Computed values

crystal; space group; case; functional; remark; calculated bandgap energy [eV]; experimental value
NbZnCd2In3; C2/m; -; GGA-PBEsol; -; 0.0; -
β-WB; Cmcm; +1.6% uniaxial strain along [010]; HISS+SOC; -; 0.0; unstrained WB (Cmcm): band gap 0 eV (a metal, no gap)
ordered Al0.5Ga0.5Te; Cm; -; r2SCAN0; -; 2.2; -
Ni2RhAl3; P3m1; -; r2SCAN+rVV10; -; 0.0; -
Ag2Cu5; I4/mmm; initial symmetry I4/mmm; AM05; -; 0.0; -
LaRu2FeO6; R3; (0001) plane strained biaxially by +2.4%; HSE; -; 0.0; -
Ca2Pt2Al; Immm; -0.75% axial strain in the [001] direction; r²SCAN; -; 0.0; -
corundum-type In2O3; R-3c; +4.5% shear strain between [1-100] and [11-20]; HSE; -; 2.7; unstrained In2O3 (corundum type, R-3c): band gap 3.0 eV (approximate)
NOClF4; I4cm; -; PBEsol+D3(BJ); -; 1.7; -
Sc2GeTe; P3m1; P3m1 atomic arrangement with 25% mixed pairs; GGA-PBEsol; -; 0.0; -
FeO2I; C2/m; -; GGA-PBEsol; -; 0.0; -
HfZrO2Se2; Pmm2; -; AM05; -; 0.7; -
MoS2; P-6m2; -; GFN1-xTB (tight binding); doubtful: it relaxed to a cell whose proportions differ from the given one's by over 8%; 1.0; -
SrLaAsSe; C2; -; vdW-DF; -; 0.4; -
HfSiC2; R3m; -; EV93; -; 0.9; -
TiNi4Au; F-43m; -; optB88-vdW; -; 0.0; -